DFT results

Measurements on Sb2AsS2 (C2/m) find a volume of 24.04 Å³/atom (diffraction).
Task: estimate the rev-vdW-DF2 result for Sb$_{2}$AsS$_{2}$ [C2/m, no. 12].
Answer: volume 24 Å3/atom

Task: estimate the r²SCAN result for the (011) surface plane of NdTa$_{2}$O$_{6}$F [Imma, no. 74].
Answer: γ$_{surf}$ 1.0 J m⁻²

Q: What does r²SCAN give for BaCrN2 [Cmce]?
A: The G is 26 GPa and the Young's modulus E is 71 GPa.

Q: What does r2SCAN+rVV10 give for RbTl2GeS3 [C2/m]?
A: The magnetic moment is 0.0 Bohr magnetons per atom.

Task: estimate the r²SCAN result for the (301) surface plane of ScNi$_{4}$As$_{2}$ [P4$_{2}$/mnm, no. 136] (no spin).
Answer: E$_{vac}$ − E$_{F}$ 4.3 eV

Task: estimate the diffusion Monte Carlo on cohesion (with LDA's fixed nodes, against r2SCAN) result for NaCaBr$_{3}$ [R$\bar{3}$, no. 148].
Answer: cohesive energy correction ΔE$_{coh}$ from diffusion quantum Monte Carlo 0.05 eV/atom

Experiment gives Hg2GeSe4 (I-4) a density of 7.231 g/cm³ (low-temperature tetragonal, calculated from lattice parameters, X-ray).
Task: estimate the r2SCAN+rVV10 result for Hg$_{2}$GeSe$_{4}$ [I$\bar{4}$, no. 82].
Answer: calculated density 7.10 g/cm³, energy relative to competing phases -13 meV/atom and cohesive energy per atom 2.62 eV/atom

Q: What does Boltzmann equation in PET-MAD, on a structure that the potential relaxed and DFT didn't give for Sc6Ni2In [Immm] (temperature: 300) (remark: without scattering by electrons; metallic, and in good metals electrons carry most of the heat; the lattice part leaves out scattering by electrons, so may be too high)?
A: The mean LTC at 300 K (phonon Boltzmann equation, machine-learned force field) is 1.92 W/(m K), the lattice thermal conductivity along the most conductive direction at 300 K from the Boltzmann transport equation with a machine-learned potential is 2.02 W/(m K), the lattice contribution to the thermal conductivity at 300 K, minimized over direction (Boltzmann equation, ML interatomic potential) is 1.73 W/(m K), the highest-to-lowest directional ratio of lattice thermal conductivity κ$_{l}$ at 300 K obtained by solving the BTE with a machine learning potential (MLP) is 1.17, the orientation-averaged phonon thermal conductivity at 300 K excluding phonon-isotope scattering (BTE with MLIP force constants) is 1.92 W/(m K) and the MLIP lattice thermal conductivity in the a direction at 300 K from the phonon BTE is 2.00 W/(m K).

Task: estimate the r2SCAN+rVV10 result for the (11-22) surface of YGa2 [P6/mmm].
Answer: E$_{vac}$ − E$_{F}$ 4.1 eV

Task: estimate the r2SCAN+rVV10 result for P$_{2}$Se$_{5}$ [Fdd2, no. 43].
Answer: G 6 GPa and Young's modulus E 16 GPa

Q: What does HSE give for SrIr2O6 [P-31m]?
A: The calculated E$_{g}$ is 1.4 eV.

Q: What does r2SCAN+rVV10 give for CuTe2 [C2/m]?
A: The magnetic moment is 0.0 Bohr magnetons per atom.

Task: estimate the r²SCAN result for Cs2CeCl6 [Fm-3m].
Answer: G 5 GPa and Young's modulus E 14 GPa

Task: estimate the G0W0 from HSE06 result for MgCd$_{2}$Te$_{3}$ [Cc, no. 9].
Answer: lowest direct HSE06+G0W0 bandgap 2.66 eV and excess of the smallest direct quasiparticle bandgap over the fundamental one in one-shot GW from HSE06 0.00 eV

Q: What does GGA-PBEsol give for Fe$_{2}$Co$_{3}$Al [P$\bar{3}$m1, no. 164]?
A: The ΔE$_{f}$ is -0.2 eV/atom.

Task: estimate the r²SCAN result for La2Pd2Sn [C2/c].
Answer: calculated E$_{g}$ 0.0 eV

Q: What does r²SCAN give for Sr4Ru3O10 [Cmce]?
A: The calculated density is 6.20 g/cm³, the energy relative to competing phases is -1 meV/atom, the cohesive energy per atom is 5.38 eV/atom and the Fermi-level density of states is 0.16 per eV per atom.

Q: What does r²SCAN give for RaPd$_{3}$P$_{2}$ [C2/m, no. 12]?
A: The volume is 19 Å3/atom.

Task: estimate the r²SCAN result for the (100) surface of MgP2 [Pna21].
Answer: VBM depth below vacuum 4.6 eV

Q: What does HSE give for cubic antiperovskite Ca$_{3}$SnO?
A: The HSE06 bulk modulus is 59 GPa, the elastic shear modulus μ at the HSE06 level is 51 GPa and the modulus of elasticity (HSE06) is 119 GPa.

Q: What does r2SCAN+U give for Li$_{2}$Fe$_{5}$Si$_{5}$O$_{16}$ [P1, no. 1]?
A: The G is 23 GPa and the Young's modulus E is 62 GPa.

Task: estimate the r²SCAN result for Ba2Sr(CO3)3 [P63mc].
Answer: ΔE$_{f}$ -2.4 eV/atom

Task: estimate the r²SCAN result for the (131) surface plane of ZrInSn [Cmcm, no. 63].
Answer: E$_{vac}$ − E$_{F}$ 4.0 eV

Task: estimate the GGA-PBEsol result for Fe3Sn2 [R-3m].
Answer: G 65 GPa and Young's modulus E 164 GPa

Q: What does AFQMC on cohesion (against r2SCAN) give for LiZnPS$_{4}$ [I$\bar{4}$, no. 82]?
A: The change in cohesive energy on going from DFT to auxiliary-field QMC is 0.06 eV/atom.

Q: What does r²SCAN give for TiTa$_{2}$B$_{2}$ [P4/mbm, no. 127]?
A: The calculated density is 11.79 g/cm³, the energy relative to competing phases is 2 meV/atom, the cohesive energy per atom is 7.33 eV/atom and the Fermi-level density of states is 0.58 per eV per atom.

Task: estimate the r²SCAN result for Tl2Te3 [C2/c].
Answer: bulk modulus B$_{0}$ 22 GPa

Q: What does r²SCAN give for CsCu3O2 [P-3m1]?
A: The calculated density is 4.68 g/cm³, the energy relative to competing phases is -13 meV/atom and the cohesive energy per atom is 3.83 eV/atom.

Task: estimate the r²SCAN result for Na$_{2}$ZrGe$_{2}$O$_{7}$ [P$\bar{1}$, no. 2].
Answer: bulk modulus B$_{0}$ 80 GPa

Q: What does r²SCAN give for Mg$_{2}$ZnAs$_{2}$ [P3m1, no. 156]?
A: The calculated density is 4.39 g/cm³, the energy relative to competing phases is 8 meV/atom and the cohesive energy per atom is 2.73 eV/atom.

Task: estimate the r²SCAN result for Ag$_{2}$CuSbS$_{4}$ [I$\bar{4}$, no. 82].
Answer: calculated E$_{g}$ 0.2 eV

Q: What does r²SCAN give for Cr$_{3}$AsN [I4/mcm, no. 140]?
A: The calculated E$_{g}$ is 0.0 eV.